Task: estimate the PBE+D3(BJ) result for Hf2Ti2N4BrCl3 in Pm, no. 6.
Answer: ΔHf -1.71 eV/atom

In experiments on BaI2 (Pnma), the formation enthalpy is -144 kcal/mol (PbCl2 type, 298 K).
Task: estimate the PET-OMAD-S+D3(BJ) (machine-learned potential) result for orthorhombic BaI2 in Pnma.
Answer: ΔHf -2.18 eV/atom

As measured, GaP (F-43m) has a formation enthalpy of -102 kJ/mol, or -0.529 eV/atom (cubic).
Q: What does GGA-PBE give for cubic gallium phosphide?
A: The ΔHf is -0.42 eV/atom.

When HfO2 (P21/c) is measured, the formation enthalpy is -1144.7 kJ/mol (monoclinic, 298 K).
Q: What does RPBE give for monoclinic HfO2 in P21/c (remark: doubtful: it includes the strain energy of another functional's geometry)?
A: The ΔHf is -3.35 eV/atom.

Task: estimate the LDA result for an ultrathin sheet of ScGe2SbSe5 in P3m1, no. 156 (1 ML) (remark: doubtful: it includes the strain energy of another functional's geometry).
Answer: ΔHf -0.60 eV/atom

Experiment gives WO3 (P21/c) a formation enthalpy of -842.9 kJ/mol.
Q: What does GGA-PBEsol give for h-tungsten(VI) oxide in P6/mmm, no. 191?
A: The ΔHf is -2.18 eV/atom.

Task: estimate the GGA-PBEsol result for HfGeO4 in Fmmm.
Answer: ΔHf -2.46 eV/atom

Q: What does PET-OMat-S (machine-learned potential) give for scandium gallium nitride (Sc3Ga2N5) in I4/mmm, no. 139?
A: The ΔHf is -1.14 eV/atom.